Simulation summary

HSE06 hybrid DFT run on ZnAg2TiS4 in I-4 finished: calculated minimum direct energy gap = 2.536 eV
r2SCAN+D3(BJ)-ATM run on ZrLi₂K₂Se₄ in No. 12 finished: calculated minimum direct energy gap = 1.184 eV
HSE06 hybrid DFT run on In₂ScLaN₄ in No. 12 finished: calculated minimum direct energy gap = 2.735 eV
HSE06 hybrid DFT run on CrVO4-type aluminium phosphate finished: calculated minimum direct energy gap = 7.411 eV
HSE06 hybrid DFT run on SnPb₄STe₄ in No. 166 finished: calculated minimum direct energy gap = 0.800 eV
PBEsol+D3(BJ) run on GaIn₃Se₃S in No. 8, at 4 GPa finished: calculated minimum direct energy gap = 0.743 eV
TASK run on PbSbO₂Br in No. 107 finished: calculated minimum direct energy gap = 3.245 eV [experiment: PbSbO2Br (alloy, I4/mmm): band gap 2.67 eV (UV/Vis diffuse reflectance)]
B1WC run on HfO₂ (hafnia) in No. 137 finished: calculated minimum direct energy gap = 6.228 eV [experiment: HfO2 (phase not stated): smallest direct gap 5.9 eV]
r2SCANh run on Na2YInO4 in P2/m, on the lattice of Na2YBiO4 finished: calculated minimum direct energy gap = 3.541 eV
HSE06 hybrid DFT run on KB₂SbO₆ in No. 148 finished: calculated minimum direct energy gap = 6.009 eV
DD-RSH-CAM+SOC run on InSbF₆ in No. 12, +2.25% shear strain between [100] and [010] (remark: doubtful: the cells may differ in a second way, such as a distortion that only some of them made, so their differences needn't come from the stated change) finished: calculated minimum direct energy gap = 7.079 eV
PBEsol0 run on MgNa₂GeTe₄ in No. 82 finished: calculated minimum direct energy gap = 2.642 eV
LDA (VWN) run on α-PbO2-type GeO2 in Pbcn, +3% shear strain between [010] and [100] finished: calculated minimum direct energy gap = 2.023 eV [experiment: unstrained GeO2 (rutile, P42/mnm): band gap 4.6 eV]
HSE06 hybrid DFT run on Al₂NP in No. 31, at 3 GPa finished: calculated minimum direct energy gap = 1.149 eV
HISS run on AlB₅P₅As in No. 6, -1% uniaxial strain along [010] (remark: doubtful) finished: calculated minimum direct energy gap = 0.714 eV
DD-RSH-CAM run on Cs₂O₈IBr in No. 119 finished: calculated minimum direct energy gap = 8.151 eV